First-principles data

DFT (r2SCAN) run on PMCA Cu2ZnSnS4, -3.6% (001) biaxial strain finished: V/N = 19.2 Å3/atom [measured: unstrained Cu2ZnSnS4 (I-4): volume 20.02 Å³/atom (293 K, diffraction)]
HSE06+D3 run on ordered Ti0.25Zr0.75S0.25Se1.75 (space group P3m1, no. 156), +0.5% (0001) biaxial strain finished: V/N = 24.9 Å3/atom
DFT (PBEsol) run on NaTlFe2O4 (space group C2, no. 5) finished: maximum spin magnetic moment on a single atom = 3.032 μB
PBEsol+D3(BJ) run on Ga5Sb3Se3 (space group Pmm2, no. 25) finished: computed smallest direct gap = 0.178 eV
DFT (r2SCAN) run on LaSeF (space group P63/mmc) (remark: without LO-TO splitting) finished: ω_max(Γ) = 300 cm⁻¹
DFT (r2SCAN) run on CaCu2SiP (space group I4mm, no. 107) finished: density of electronic states g(E) within roughly 0.2 eV on either side of the Fermi level = 0.195 states/eV per atom, Drude plasma energy ħω_p averaged over directions = 4.745 eV, ab-plane unscreened plasma frequency = 4.919 eV, Drude plasma frequency for light polarized along c = 4.376 eV, orientationally averaged ρλ figure of merit = 18.60 10⁻¹⁶ Ω m², resistivity–mean free path product in the basal plane = 18.07 10⁻¹⁶ Ω m²
r2SCAN+rVV10 run on 2H-SiC (space group P63mc), -1.5% biaxial strain in the (11-20) plane finished: V/N = 10.0 Å3/atom [measured: unstrained SiC (P63mc): volume 10.34 Å³/atom (diffraction)]
DFT (r2SCAN) run on BaZrN2 (space group I-42d) finished: V/N = 19.4 Å3/atom